{"formula": "B2 PtTi", "sg": "No. 221", "xc": "MACE-MPA-0 (machine-learned potential)", "atomic volume [Å^3/atom]": 16.1, "expt.": "volume = 16.26 Å³/atom (diffraction)"}
{"formula": "CuNi7N2", "sg": "No. 123", "xc": "HSE06", "largest local spin magnetic moment μ_spin [μ_B]": 1.035}
{"formula": "Zn3Ni2Ti2", "sg": "No. 12", "xc": "PBEsol", "DOS within ~0.2 eV of EF [states/eV per atom]": 0.665}
{"formula": "K3NaAu2Sb2", "sg": "Pm", "xc": "r2SCAN", "atomic volume [Å^3/atom]": 31.8}
{"formula": "B2 MnNi", "sg": "No. 221", "case": "under uniaxial strain of +1% in the [001] direction", "xc": "r2SCAN", "DOS within ~0.2 eV of EF [states/eV per atom]": 0.520, "mean Fermi velocity ⟨vF⟩ [10⁵ m/s]": 4.209, "spin polarisation in the vicinity of the Fermi level [%]": -38.22, "largest local spin magnetic moment μ_spin [μ_B]": 3.876, "strain energy Es [meV atom⁻¹]": 0.398, "uniaxial tensile stress (negative in compression) [GPa]": 0.711}
{"formula": "cadmium disulfate", "sg": "No. 2", "xc": "r2SCAN", "remark": "doubtful: it includes the strain energy of another functional's geometry", "formation enthalpy [eV/atom]": -1.45}
{"formula": "CuCo3Ru", "sg": "No. 160", "xc": "PET-OMat-S (machine-learned potential)", "lowest zone-center optical phonon frequency (negative if imaginary) [cm-1]": 76.25}
{"formula": "Mg3CuO4", "sg": "No. 166", "xc": "MS-PBEl", "remark": "doubtful: it includes the strain energy of another functional's geometry", "formation enthalpy [eV/atom]": -2.06}
{"formula": "Co3ZrV2", "sg": "No. 123", "xc": "LDA", "lowest zone-center optical phonon frequency (negative if imaginary) [cm-1]": 95.97}
{"formula": "In2Os2LaB", "sg": "No. 123", "xc": "r2SCAN", "formation enthalpy [eV/atom]": -0.29}
{"formula": "Pb3Zn2S2Te3", "sg": "Cm", "xc": "evGW@r2SCAN", "calculated direct band gap [eV]": 1.227}
{"formula": "Al4Ni4Ru3FeMn4", "sg": "No. 215", "case": "at the lattice parameters of Mn4FeRu3Ni4Ga4", "xc": "AM05", "net magnetization [μB/atom]": 1.00}